DFT results

According to PBE, Hf3ZrN4 (C2/m) (-2% biaxial strain in the (010) plane) has a longest distance from N to its first shell of neighbours of 2.304 Å and a strain normal to the (010) plane of 1.534 %.
At the PBE level, a sheet of ordered Cd0.5Zn0.5Cl2 (+2.4% biaxial strain in its plane) (remark: doubtful) shows a hole mass (harmonic mean over directions) of 1.671 m_e.
At the PBE level, ordered AlSb0.25As0.75 (No. 215) (+1.5% uniaxial strain along [001]) shows a computed smallest direct gap of 0.713 eV.
At the PBEsol level, Zn2ScAl3O8 (R-3m) shows a computed band gap of 3.5 eV.
According to LDA, defect chalcopyrite In2ZnTe4 has a volume of 32 Å³ per atom.
Experiment gives KF (Fm-3m) a volume of 19.11 Å³/atom (diffraction). According to MACE-MPA-0+D3(BJ) (machine-learned potential), KF (No. 225) has a volume of 19 Å³ per atom.
As measured, unstrained RhFe (Pm-3m) has a volume of 13.41 Å³/atom (diffraction). At the PBEsol level, CsCl-type RhFe (-3% biaxial strain in the (001) plane) shows a volume of 13 Å³ per atom.
When Ir (Fm-3m) is measured, the volume is 14.15 Å³/atom (diffraction). According to r²SCAN, face-centered cubic Ir has a volume of 14 Å³ per atom.